First-principles data

## CaLa3Mg5 [P4/nmm]
DFT-r2SCAN results
formation energy: -0.12 eV per atom

## Mo3PtP5 [Pnma], no spin
r²SCAN+rVV10 results
formation energy: -0.38 eV per atom

## Zn2Ni2O5 [Cmm2]
r²SCAN+U results
formation energy: -1.27 eV per atom

## ordered Mg0.8Hg0.2O [R-3m]
DFT-r2SCAN results
formation energy: -2.44 eV per atom

## clinoenstatite (MgSiO3)
r²SCAN+rVV10 results
formation energy: -3.12 eV per atom
lab value: formation enthalpy = -1550 kJ/mol (298 K, Kubaschewski's thermochemical tables)

## La12Ni6Sn [Im-3]
DFT-r2SCAN results
formation energy: -0.32 eV per atom

## pyroxene CaNiGe2O6
DFT-r2SCAN results
formation energy: -2.06 eV per atom

## Pt3Ga [P1], spin polarization neglected
DFT-r2SCAN results
formation energy: -0.36 eV per atom
lab value: Pt3Ga (Pm-3m): formation enthalpy = -165 kJ/mol, or -0.428 eV/atom (powder, direct synthesis calorimetry at 1373 K)

## Ta2Se5 [P21/m]
r²SCAN+rVV10 results
formation energy: -0.83 eV per atom

## Ti2Mo3Al5 [C2/m]
DFT-r2SCAN results
formation energy: -0.33 eV per atom

## Cu7O6 [P2/m]
DFT-r2SCAN results
formation energy: -0.67 eV per atom

## TbFeC [P42/mmc]
DFT-r2SCAN results
formation energy: -0.28 eV per atom

## V2O5 [C2]
r²SCAN+rVV10 results
formation energy: -2.47 eV per atom
lab value: V2O5 (Pmmn): formation enthalpy = -1556 kJ/mol (298 K)

## Li3Nb3Mo4B20 [Immm]
DFT-r2SCAN results
formation energy: -0.55 eV per atom

## SrPbYTaO6 [P42/n]
DFT-r2SCAN results
formation energy: -3.02 eV per atom

## Ca2Pd2O5 [Pm]
DFT-r2SCAN results
formation energy: -1.77 eV per atom